Simulation summary

formula & space group & system & method & remark & result & observed \\
\hline
GaAlNP & No. 26 & (110) surface plane, film thickness 9.1 Å & r²SCAN+D3(BJ)-ATM & - & γ$_{surf}$ 0.9 J/m2 & - \\
TiAl$_{3}$ & No. 139 & - & r²SCAN & - & a-axis lattice constant 3.853 Å; c-axis lattice parameter 33.61 Å & - \\
ZrPtSi$_{2}$ & No. 63 & (001) surface plane, film thickness 3.9 Å & GGA-PBEsol & - & DOS within ~0.2 eV of E$_{F}$ 0.826 states/eV per atom & - \\
Nb6MoRu & I4/mmm & (100) surface, 6.8 Å film & GGA-PBEsol & - & γ$_{surf}$ 2.7 J/m2 & - \\
HfZrTa$_{2}$W$_{4}$C$_{8}$ & No. 2 & - & BEEF-vdW & doubtful: it includes the strain energy of another functional's geometry & heat of formation -0.3 eV/atom & - \\
Cu5AgZnO8 & Immm & - & MACE-MPA-0 (machine-learned potential) & - & V/N 13 Å³ per atom & - \\
Sr2Pd4CuSi3 & P-4m2 & neutral Sr vacancy, 30-atom cell, from the pure elements & r²SCAN & - & defect formation enthalpy ΔH$_{f}$ 3.5 eV & - \\
LaH$_{2}$I & No. 166 & - & optB88-vdW & doubtful: it includes the strain energy of another functional's geometry & heat of formation -1.1 eV/atom & - \\
In3SeF7 & P3m1 & - & r²SCAN+D3(BJ) & doubtful & directionally averaged hole effective mass (harmonic mean) 2.533 m_0 & - \\
V$_{12}$GaCoRh$_{2}$ & No. 202 & - & GGA-PBEsol & - & V/N 13 Å³ per atom & - \\
RbCuO$_{2}$ & No. 63 & (100) surface plane, film thickness 4.9 Å & SevenNet-l3i5 (machine-learned potential) & - & γ$_{surf}$ 0.2 J/m2 & - \\
ScHfPt4Al2 & P-6m2 & Zr substituting for Hf, 1 in 4 & GGA-PBEsol & - & DOS within ~0.4 eV of E$_{F}$ 0.492 states/eV per atom & - \\
epsilon-InSe & No. 187 & 2D form, 1L & PBEsol+D3 & - & theoretical bandgap 1.5 eV & InSe (P-6m2): optical gap = 2.84 eV (film, 1 layer, 300 K, photoluminescence) \\
MgNi$_{2}$Al & No. 123 & - & mBEEF & - & DOS within ~0.2 eV of E$_{F}$ 0.517 states/eV per atom; average band velocity magnitude at E$_{F}$ 5.008 10⁵ m/s & - \\
V$_{2}$SnPtS$_{7}$Te & No. 8 & - & SevenNet-0 (machine-learned potential) & - & heat of formation -0.6 eV/atom & - \\
AlB$_{2}$PAs$_{2}$ & No. 44 & (100) surface plane, film thickness 7.0 Å & HSE & - & ionization potential 5.9 eV & - \\